First-principles data

Formula & Space group & System & observed & Theory & Remark & Result \\
\hline
CHfNZr & P3m1 & - & - & DFT-PBEsol & - & formation energy from the elements -1.32 eV/atom \\
Al$_{4}$SeSi$_{4}$Te$_{3}$ & Pm & - & - & rev-vdW-DF2 & - & incompressibility 33 GPa \\
Ga$_{3}$InPt$_{4}$Y$_{2}$ & P-4m2 & neutral antisite In on the Pt sublattice (site 2 of 3), periodic cell with 30 atoms & - & BLYP & - & near-Fermi-level density of states (DOS, window half-width ≈ 0.4 eV) 0.541 states/eV per atom \\
Al$_{2}$GeMgN$_{4}$ & Pm & - & - & DFT-HSE06 & - & calculated largest energy gap near the Fermi level 3.672 eV; calculated highest occupied to lowest unoccupied eigenvalue gap 3.672 eV \\
BaI$_{4}$ & P-1 & (010) facet, d$_{slab}$ = 15.7 Å & - & DFT-HSE06 & - & ionization energy 6.47 eV \\
Cd$_{2}$S$_{5}$Se$_{2}$Zn$_{5}$ & R3m & - & - & vdW-DF3-opt2 & - & formation energy from the elements -0.76 eV/atom \\
Cd$_{5}$MgS$_{4}$Te$_{2}$ & P3m1 & Se dopant on a Te site (next to 4 Cd), substituted fraction x = 1/8 & - & TPSSh & - & calculated largest energy gap near the Fermi level 0.921 eV; calculated highest occupied to lowest unoccupied eigenvalue gap 0.921 eV \\
Mg2Cu & Fddd & (010) surface, 6.7 Å film & - & BEEF-vdW & - & work function φ 3.88 eV \\
Nb2MoGe6 & C222 & - & - & DFT-r2SCAN & - & average volume per atom 15.8 A^3/atom \\
NiAl6 & R-3 & (11-20) surface, 11.0 Å film & - & DFT-PBEsol & - & near-Fermi-level density of states (DOS, window half-width ≈ 0.2 eV) 0.372 states/eV per atom \\
HfPdSi & P-62m & (10-10) facet, d$_{slab}$ = 18.9 Å & - & DFT-PBEsol & - & work function φ 4.25 eV \\
Ni2AsPO8 & Imm2 & - & - & TM & doubtful: it includes the strain energy of another functional's geometry & formation energy from the elements -1.29 eV/atom \\
Ir$_{4}$NiRh$_{5}$ & P4/mmm & (110) facet, d$_{slab}$ = 3.8 Å & - & DFT-HSE06 & doubtful & work function φ 5.08 eV \\
Ta5Ru6Ni & Immm & (001) surface, 12.8 Å film & - & DFT-HSE06 & - & work function φ 4.79 eV \\
Li2TlAsS4 & I-42m & - & - & r2SCAN+SOC & doubtful & harmonic mean of the directional hole effective masses 0.715 m₀ \\
S$_{2}$Ta$_{3}$ & I4/mmm & - & - & rVV10 & - & near-Fermi-level density of states (DOS, window half-width ≈ 0.4 eV) 0.534 states/eV per atom \\
VCoAs & Pnma & - & - & DFT-r2SCAN & - & magnetization M 0.33 μ_B/atom \\
Cd$_{4}$MgS$_{3}$Se$_{2}$ & R3m & (11-20) facet, d$_{slab}$ = 4.2 Å & - & DFT-PBEsol & - & surface energy γ 0.35 J/m2 \\
Sc2HfNiCu2Al3 & Amm2 & - & - & r2SCAN+rVV10 & - & near-Fermi-level density of states (DOS, window half-width ≈ 0.2 eV) 0.442 states/eV per atom \\
bismuth niobate & C2/c & W dopant on a Nb site, substituted fraction x = 1/4 & - & DFT-PBEsol & doubtful: the moment doesn't fit the electron count, so bands are partly filled on this k-mesh & net spin magnetization integrated over the cell 0.555 μB; largest atomic spin magnetic moment 0.246 μB \\
full-Heusler HfNi2Sn & Fm-3m & (110) surface, 11.0 Å film & - & SevenNet-0 (machine-learned potential) & - & surface energy γ 0.91 J/m2 \\
CsH6AsC2Se2 & C2/c & neutral Cs vacancy, 48-atom cell, from the pure elements & - & MS1 & doubtful: it includes the strain energy of another functional's geometry & defect formation energy 4.04 eV \\
Ag$_{3}$LiO$_{6}$Ru$_{2}$ & C2/m & - & a = 5.225, b = 9.046, c = 6.51 Å (300 K, X-ray powder diffraction, on the paper's own axes) & DFT-r2SCAN & - & cell parameter a 5.172 Å; cell parameter along the b axis 8.960 Å; unit cell dimension c 6.569 Å; mass per unit volume 7.104 g/cm3; average nearest-neighbour interatomic distance 2.030 Å; β (conventional cell) 105.1 ° \\
BeCu$_{2}$I$_{4}$ & I-42m & (101) facet, d$_{slab}$ = 5.3 Å & - & DFT-r2SCAN & - & ionization energy 5.45 eV \\